Computed values

Compound  Symmetry  Case  Method  Result  experiment
Au2NbTaLa  I-4m2, no. 119  -  hybrid DFT (HSE06)  volume 21.8 Å³ per atom  -
AlCuAgSc  F-43m, no. 216  -  PET-MAD-S 1.6 (machine-learned potential)  lowest optical phonon at the zone centre (negative if imaginary) 105.5 cm⁻¹  -
K2NiF4-type ZnRb2F4  I4/mmm, no. 139  -  hybrid DFT (HSE06)  volume 17.1 Å³ per atom  -
InLu5  P4/mmm, no. 123  -  DFT (PBEsol)  density 10.43 g/cm³; mean distance to the nearest neighbour 3.281 Å; lattice constant a 3.393 Å; lattice constant c 13.69 Å; mean distance from the Lu site to its 12 nearest neighbours 3.355 Å  -
VB3  R-3m, no. 166  -  vdW-DF  energy of formation -0.39 eV per atom  -
epsilon-Bi2O3  -  -  DFT (PBEsol)  mean electronic relative permittivity 5.878; long-wavelength refractive index (mean over directions) 2.425  Bi2O3 (P21/c): refractive index 2.48 (at 580 nm)
antimonselite (Sb2Se3)  -  +2% uniaxial strain parallel to [001]  rVV10  volume 29.1 Å³ per atom  unstrained Sb2Se3 (Pnma): volume 26.92 Å³/atom (diffraction)
Ni2TiLaGe2  P-3m1, no. 164  -  DFT (LDA)  energy of formation -0.80 eV per atom  -